Simulation summary

DFT-r2SCAN predicts that Ta2O4ICl [Amm2, No. 38] has a high-frequency dielectric constant of 5.51.
DFT-HSE06 gives β-strontium cyanamide [R-3m, No. 166] a high-frequency dielectric constant of 2.94, a lowest optical phonon frequency at Γ of 197 cm^-1 and a frequency of the highest optical mode at the Γ point (LO–TO splitting included) of 2226 cm^-1.
DFT-r2SCAN predicts that Cd2Cl3 [C2/m, No. 12] has a high-frequency dielectric constant of 3.66.
DFT-r2SCAN gives VLiK2O4 [I-4, No. 82] a high-frequency dielectric constant of 2.82, a wavenumber of the softest optical phonon of 86 cm^-1, a frequency of the highest optical mode at the Γ point (LO–TO splitting included) of 898 cm^-1 and a polar coupling factor 1/ε(∞) − 1/ε(0) of 0.242.
DFT-r2SCAN gives MoZrK2O6 [Fm-3m, No. 225] a high-frequency dielectric constant of 5.54, a wavenumber of the softest optical phonon of -109 cm^-1, a frequency of the highest optical mode at the Γ point (LO–TO splitting included) of 882 cm^-1, a highest principal index of refraction of 2.35 and a maximum principal-axis Born charge Z* for Zr of 8.14 e.
DFT-r2SCAN gives NaK2Cl3 [Cmmm, No. 65] a high-frequency dielectric constant of 2.29, a wavenumber of the softest optical phonon of 35 cm^-1, a frequency of the highest optical mode at the Γ point (LO–TO splitting included) of 234 cm^-1 and an in-phase vibration frequency of Na and its periodic replicas of 100 cm^-1.
DFT-r2SCAN gives ErAlO3 (erbium aluminate) [Pnma, No. 62] a high-frequency dielectric constant of 3.78, a lowest optical phonon frequency at Γ of 100 cm^-1, a frequency of the highest optical mode at the Γ point (LO–TO splitting included) of 763 cm^-1 and a mean polar phonon frequency of 260 cm^-1.
DFT-r2SCAN predicts that UV2O8 (uranyl metavanadate) [C2/m, No. 12] has a high-frequency dielectric constant of 6.42.
DFT-r2SCAN gives c-boron nitride a high-frequency dielectric constant of 4.45, a lowest optical phonon frequency at Γ of 1044 cm^-1, a frequency of the highest optical mode at the Γ point (LO–TO splitting included) of 1302 cm^-1 and a mean polar phonon frequency of 1044 cm^-1. As measured, it has an electronic permittivity of 4.5.
DFT-r2SCAN gives Na3AlAs2 [Ibam] a high-frequency dielectric constant of 6.43.
DFT-r2SCAN gives CuAgLu2Te4 [P2/m, No. 10] a high-frequency dielectric constant of 9.85.
DFT-PBEsol gives SrBaNCl [P21/m, No. 11] a high-frequency dielectric constant of 5.11, a lowest optical phonon frequency at Γ of 71 cm^-1, a frequency of the highest optical mode at the Γ point (LO–TO splitting included) of 425 cm^-1 and a total width of the hyperbolic bands of 291 cm^-1.